compound & symmetry & system & theory & remark & result & observed \\
\hline
Cr1 Se2 Ti1 & P$\bar{3}$m1, #164 & - & DFT-PBE & - & net moment 1.0 μB per atom & - \\
Al4 As2 P1 Sb1 & Pm, #6 & +1.5% uniaxial strain along [001], other dimensions held & HSE06@PBE & - & calculated band gap 1.2 eV & - \\
C2 Cr1 Mo1 & P$\bar{3}$m1, #164 & - & DFT-PBEsol & - & density of states within about 0.2 eV of the Fermi level 0.442 states/eV per atom; mean Fermi velocity 3.041 10⁵ m/s & - \\
C & Fmmm, #69 & +1% uniaxial strain along [100] & rev-vdW-DF2 & - & lattice constant a 2.491 Å; lattice constant b 4.262 Å; lattice constant c 6.675 Å; density 2.251 g/cm³; mean distance to the nearest neighbour 1.423 Å; shortest distance from C to its first shell of neighbours 1.423 Å & C (Fmmm): a = 2.456, b = 4.254, c = 6.696 Å (diffraction, on the paper's own axes); unstrained C (graphite, P63/mmc): density 2.22 g/cm³ (theoretical density) \\
Ag2InSn & P4/mmm & +2% biaxial strain in the (001) plane & DFT-PBEsol & - & volume 21 Å³ per atom & - \\
Cd1 S1 Se1 Zn1 & R3m, #160 & - & DFT-PBEsol & - & lowest optical phonon at the zone centre (negative if imaginary) 47.27 cm⁻¹ & - \\
Co2 Fe1 Nb1 O6 & P2$_1$/c, #14 & - & PBE+U & - & energy of formation -1.9 eV per atom & - \\
PbCdSe2 & P3m1 & - & DFT (LDA) & - & hole mass (harmonic mean over directions) 0.714 m_e & - \\
Nb1 O10 Ta1 V2 & Amm2, #38 & +3% biaxial strain in the (001) plane, other dimensions held & DFT-PBE & doubtful & hole mass (harmonic mean over directions) 2.325 m_e & - \\
glaserite-type K$_3$NaSe$_2$O$_8$ & P$\bar{3}$m1, #164 & - & DFT-r2SCAN & doubtful & hole mass (harmonic mean over directions) 5.714 m_e & - \\
Al1 As4 B4 N1 & R3m, #160 & - & DFT-PBEsol & doubtful & mean electronic relative permittivity 9.215; long-wavelength refractive index (mean over directions) 3.036 & - \\
RhCo3 & Pm-3m & - & DFT-PBE & - & density 9.693 g/cm³; mean distance to the nearest neighbour 2.568 Å; lattice constant a 3.632 Å; shortest distance from Rh to another atom 2.568 Å & - \\
Ba1 Bi1 Na1 O6 Sn1 & F$\bar{4}$3m, #216 & - & TPSS & - & calculated band gap 0.0 eV & - \\
Br1 Cs3 I2 & P4/mmm, #123 & - & DFT-PBE & - & calculated smallest direct gap 3.741 eV & - \\
Ge1 N4 Si2 & Pm, #6 & at 3 GPa & PET-OMAD-S (machine-learned potential) & - & volume 11 Å³ per atom & - \\
Al1 C1 Zn1 & F$\bar{4}$3m, #216 & - & r2SCAN+SOC & - & density of states at the Fermi level 0.516 states/eV per atom; mean Fermi velocity 7.206 10⁵ m/s & - \\
ordered Na$_{0.75}$Li$_{0.25}$S & P3m1, #156 & +2% biaxial strain in the (0001) plane & PET-OMat-S (machine-learned potential) & - & energy relative to the unstrained cell 3.581 meV/atom; mean in-plane stress, positive in tension 1.301 GPa & - \\
NiCu3 & R-3m & +2% biaxial strain in the (0001) plane & DFT-PBE & - & calculated band gap 0.0 eV & unstrained Cu0.75Ni0.25 (alloy, Fm-3m): band gap 0 eV (metallic, no gap) \\
MgNi2O4 & Fddd & on the lattice of MgMn2O4 & SCAN & - & largest spin moment on one atom 0.956 μB & - \\
Cu1 H3 K1 & I4/mcm, #140 & +1.5% biaxial strain in the (001) plane & DFT-HSE06 & - & calculated band gap 0.0 eV & - \\
Ag1 Na1 Se1 & Pmmm, #47 & at 15 GPa & WC & - & volume 21 Å³ per atom & - \\
N2 Ta1 V1 & P$\bar{6}$, #174 & - & DFT-PBE & - & density of states within about 0.4 eV of the Fermi level 0.244 states/eV per atom & - \\
ordered InBr$_{0.5}$I$_{0.5}$ & Cm, #8 & - & DFT (LDA) & doubtful & hole mass (harmonic mean over directions) 0.192 m_e & - \\
Co1 Cr2 O4 & F$\bar{4}$3m, #216 & -0.75% biaxial strain in the (111) plane & PET-OMat-S (machine-learned potential) & - & volume 11 Å³ per atom & unstrained Co1 Cr2 O4 (Fd-3m): volume 10.34 Å³/atom (diffraction) \\